DFT results

Hf3AgAu2Zn6 in Immm by DFT-PBEsol → polycrystalline longitudinal elastic wave velocity vl 3.838 km s⁻¹, shear sound speed (polycrystalline) 1.736 km s⁻¹, θD from elastic constants 231.5 K
cubic MgAuAgIn in No. 216 by MS-B86bl → formation enthalpy -0.35 eV/atom
FeCo3Ni2 in P2/m by DFT-PBEsol → lattice parameter a 4.288 Å, unit-cell parameter b 2.446 Å, lattice constant c 6.027 Å, theoretical density 9.196 g/cm^3, average distance from each atom to its closest neighbor 2.446 Å, interaxial angle β in the conventional cell 90.73 °
MnNi3Ga2 in P-3m1, +1.5% biaxial strain in the (0001) plane by DFT-r2SCAN (remark: without LO-TO splitting) → top zone-centre optical mode 268 cm⁻¹
rhombohedral Zn5S2SeTe2 in No. 160, +1.5% uniaxial deformation along [1-100], cell otherwise fixed by DFT-HSE06 → calculated minimum direct band gap 1.235 eV, E(ε) − E(0) 1.605 meV atom⁻¹, axial stress under uniaxial loading (tensile positive) 1.405 GPa
monoclinic Cd2Zn in No. 12 by DFT-PBEsol (remark: without LO-TO splitting) → top zone-centre optical mode 166 cm⁻¹
tetragonal MgZnRh2N2 in No. 123 by DFT-HSE06 → elastic stiffness constant C33 616.1 GPa, elastic stiffness constant C44 54.02 GPa, νH 0.326, polycrystalline longitudinal elastic wave velocity vl 5.779 km s⁻¹, shear sound speed (polycrystalline) 2.937 km s⁻¹, θD from elastic constants 428.9 K
cubic Cu3VS4 in No. 215 by revTPSS → average volume per atom 17.8 Å³ per atom; vs lab value: volume = 19.59 Å³/atom (diffraction)